1. PtCuNi (P3m1): SevenNet-0 (machine-learned potential) (remark: without LO-TO splitting) ω_max(Γ) 283 1/cm
2. CsCoS2 (R3m): MACE-MPA-0 (machine-learned potential) (remark: without LO-TO splitting) ω_max(Γ) 316 1/cm
3. LaSc₂ZnN (P4/mmm): GGA-PBEsol (remark: without LO-TO splitting) ω_max(Γ) 419 1/cm
4. Mg2HfAl (P4/mmm): HSE (remark: without LO-TO splitting) ω_max(Γ) 307 1/cm
5. SnMg₇S₆Se₂ (P3m1): PET-MAD-S 1.6 (machine-learned potential) (remark: without LO-TO splitting) ω_max(Γ) 385 1/cm
6. ScHfBi (P4/nmm): WC (remark: without LO-TO splitting) ω_max(Γ) 210 1/cm
7. Nb₂CoNiSi₂ (R3̄m): GGA-PBEsol (remark: without LO-TO splitting) ω_max(Γ) 347 1/cm
8. CdZn4S2Se3 (Imm2): GGA-PBEsol (remark: without LO-TO splitting) ω_max(Γ) 308 1/cm
9. Al2TeS (P4/mmm): r²SCAN (remark: without LO-TO splitting) ω_max(Γ) 289 1/cm
10. rutile MgF2 (P42/mnm): r²SCAN (remark: without LO-TO splitting) ω_max(Γ) 526 1/cm [experimental value: highest zone-centre phonon = 515 cm⁻¹ (polarized Raman scattering at room temperature)]
11. Hf4NiAs (P4/mcc): GGA-PBEsol (remark: without LO-TO splitting) ω_max(Γ) 258 1/cm
12. Sc₄PtPd₂Zn (R3̄m): MACE-MPA-0 (machine-learned potential) (remark: without LO-TO splitting) ω_max(Γ) 198 1/cm
13. W4IrPtNi2Al8 (Fmm2): MACE-MPA-0 (machine-learned potential) (remark: doubtful: it relaxed to a cell whose proportions differ from the given one's by over 8%; without LO-TO splitting) ω_max(Γ) 336 1/cm
14. CrIrGa (P3m1): GGA-PBEsol (remark: doubtful; without LO-TO splitting) ω_max(Γ) 265 1/cm
15. Ir₂Rh₄Al₃Cd₃ (Pmmm): GGA-PBEsol (remark: without LO-TO splitting) ω_max(Γ) 358 1/cm
16. CaPb₂Te₃ (Immm): GGA-PBEsol (remark: without LO-TO splitting) ω_max(Γ) 165 1/cm
17. NbAg₂ (P6/mmm): BLYP (remark: without LO-TO splitting) ω_max(Γ) 179 1/cm
18. MnCu₅ (Cmmm): MACE-MPA-0 (machine-learned potential) (remark: without LO-TO splitting) ω_max(Γ) 224 1/cm
19. TaNi₄ (R3̄m): PET-OMat-S (machine-learned potential) (remark: without LO-TO splitting) ω_max(Γ) 276 1/cm
20. CsCl₃ (R3̄m): GGA-PBEsol (remark: without LO-TO splitting) ω_max(Γ) 271 1/cm
21. Ta₄V₅ (P3̄m1): SevenNet-0 (machine-learned potential) (remark: without LO-TO splitting) ω_max(Γ) 199 1/cm
22. MnNiSe₂O₈ (P3̄m1): HSE12s (remark: not the ground state; without LO-TO splitting) ω_max(Γ) 1019 1/cm
23. C₄H₄GaI₃N₂ (P1̄): r²SCAN+D3(BJ) (remark: without LO-TO splitting) ω_max(Γ) 3196 1/cm
24. CsBaP (P4/nmm): DFT-LDA (remark: without LO-TO splitting) ω_max(Γ) 214 1/cm